RPBE gives the (20-1) surface plane of ReGe2 (C2/m) an adsorption energy of CO calculated with the RPBE functional of -1.26 eV, an adsorption energy of COOH calculated with the RPBE functional of -0.47 eV and a RPBE adsorption energy difference (CO minus COOH) of -0.80 eV.
DFT-r2SCAN predicts that the (131) surface plane of Zr3ZnO (Cmcm) has an E_surf of 1.80 J/m².
Experimentally, Cd2SnO4 (Pbam) has a volume of 12.51 Å³/atom (diffraction). r2SCAN+rVV10 gives Cd2SnO4 (Pbam) a V/N of 12.6 Å3/atom.
DFT-r2SCAN gives Pt6Si5 (P2_1/m) a formation energy of -0.71 eV per atom.
DFT-r2SCAN predicts that In28Ga3AlO48 (P-1) has a formation energy of -1.90 eV per atom.
r2SCAN+rVV10 gives the (023) surface plane of AlTi2O5 (Cmcm) an E_surf of 1.13 J/m².
r2SCAN+rVV10 predicts that NaPb2Se3 (Immm) has a net magnetization of 0.00 μB/atom.
DFT-r2SCAN predicts that Sr3Sn (Pm-3m) has a net magnetization of 0.00 μB/atom.
DFT-r2SCAN predicts that Zr2CuGe2 (C2/m) has a formation energy of -0.72 eV per atom.
DFT-r2SCAN gives Y5HfRh6 (Immm) an average energy of a set of vacancies of 1.10 eV.
DFT-r2SCAN predicts that YMo2Fe5Co5 (P-1) has a V/N of 13.3 Å3/atom.
r2SCAN+rVV10 predicts that PdAuIn2 (Fm-3m) has a calculated density of 12.06 g/cm³, a ΔE vs. competing phases of 91 meV/atom, a cohesive energy E_c of 3.72 eV per atom and a total DOS at the Fermi energy of 0.22 per eV per atom.